Benchmark for Sc3Fe2Ga6 (Pnma)

Volume
- calculated, r2SCAN meta-GGA: 16.16 Å³/atom
- measured: 16.18 Å³/atom (diffraction)